Computed values

Cd3Zn2Se2Te3 in R3m, ε_biax = -1.5% in the (0001) plane
functional: r2SCAN+D3(BJ)
theoretical smallest direct gap: 0.790 eV

delafossite ScCuO2 in R-3m, -1.2% uniaxial strain parallel to [0001]
functional: hybrid DFT (HSE06)
theoretical smallest direct gap: 3.686 eV
experiment: unstrained ScCuO2 (3-layer polytype, R-3m): optical gap 3.88 eV (powder, UV-vis absorption spectra)

Al2B3N5 in R3m, -2.25% biaxial strain in the (0001) plane
functional: hybrid DFT (HSE06)
theoretical smallest direct gap: 4.836 eV

Ga7AlN8 in P3m1
functional: HLE17
theoretical smallest direct gap: 2.635 eV

Sn7S2SeTe4 in R3m
functional: hybrid DFT (HSE06)
theoretical smallest direct gap: 0.391 eV

Sc3AlO6 in R-3
functional: DFT (LDA)
theoretical smallest direct gap: 4.394 eV

MgBe4SSe4 in I-4m2
functional: hybrid DFT (HSE06)
theoretical smallest direct gap: 3.539 eV

TlAlS2 in I-4m2
functional: DFT (PBEsol)
theoretical smallest direct gap: 2.110 eV

Cu2Ga2S3Se in Cm
functional: HSE12s
theoretical smallest direct gap: 1.419 eV
experiment: CuGaS1.5Se0.5 (alloy, I-42d): band gap 2.29 eV (experimental value quoted from Samanta)

CdMg3S2Te2 in Pm, +0.75% biaxial strain in the (001) plane
functional: hybrid DFT (HSE06)
theoretical smallest direct gap: 1.889 eV

indium tantalate in Cmmm, +4.5% biaxial strain in (001), no Poisson relaxation
functional: SCAN+rVV10
theoretical smallest direct gap: 2.608 eV

Li2MgZnN2 in R3m, +3% [11-20]/[1-100] shear strain
functional: hybrid DFT (HSE06)
theoretical smallest direct gap: 2.587 eV

CsNaS2 in Imm2
functional: M05-2X
theoretical smallest direct gap: 4.763 eV

LiAl3As2Se2 in P-4m2
functional: DFT (LDA)
theoretical smallest direct gap: 1.712 eV

spinel cadmium aluminate, +1.5% [110]/[001] shear strain
functional: hybrid DFT (HSE06)
theoretical smallest direct gap: 4.416 eV

GaAlPSb in P-4m2, at 6 GPa
functional: DFT (LDA)
theoretical smallest direct gap: 0.378 eV